Calculated properties

HSE06 hybrid DFT gives InZnLaMg [No. 216] a calculated band gap of 0.00 eV.
GW (G₀W₀@r2SCAN) gives AlIn3Cd2O8 [No. 166] a calculated band gap of 2.67 eV.
HSE12s predicts that 3R-WS2 (biaxial ε∥ = +4.5%, (0001) plane) has a calculated band gap of 0.56 eV. Experiment gives unstrained WS2 (3R, R3m) an optical gap of 2.07 eV.
DFT-LDA predicts that Ti3Ge4Si2 [No. 21] has a calculated band gap of 0.00 eV.
HSE06 hybrid DFT gives TeO3 [R-3c] (at 2 GPa) a calculated band gap of 3.04 eV. Measurements on TeO3 (VF3-type rhombohedral (phase I, beta-TeO3), R-3c) at ambient pressure find a band gap of 3.25 eV (powder).
DFT-LDA gives NbAs2 [No. 12] (biaxial ε∥ = +0.5%, (001) plane) a calculated band gap of 0.00 eV. In the lab, unstrained NbAs2 (C2/m) shows a band gap of 0 eV (a metal, no gap).
r2SCAN meta-GGA gives Ga3AlBa2O8 [No. 1] a calculated band gap of 4.10 eV.
HSE06 hybrid DFT predicts that CdZn2Mg2O5 [No. 8] has a calculated band gap of 2.61 eV.
DFT (PBEsol) predicts that L12 Pt3Zn has a calculated band gap of 0.00 eV.
HSE06 hybrid DFT predicts that Mo5W3 [No. 123] (lattice parameters set to W3Cr5 values) has a calculated band gap of 0.00 eV.
HSE06 hybrid DFT predicts that TlRb3CsBr5 [No. 1] has a calculated band gap of 4.74 eV.
GW (G₀W₀@PBEsol) gives gamma-FeSi2 a calculated band gap of 0.00 eV. In the lab, FeSi2 (β, Cmce) shows a band gap of 0.85 eV (direct).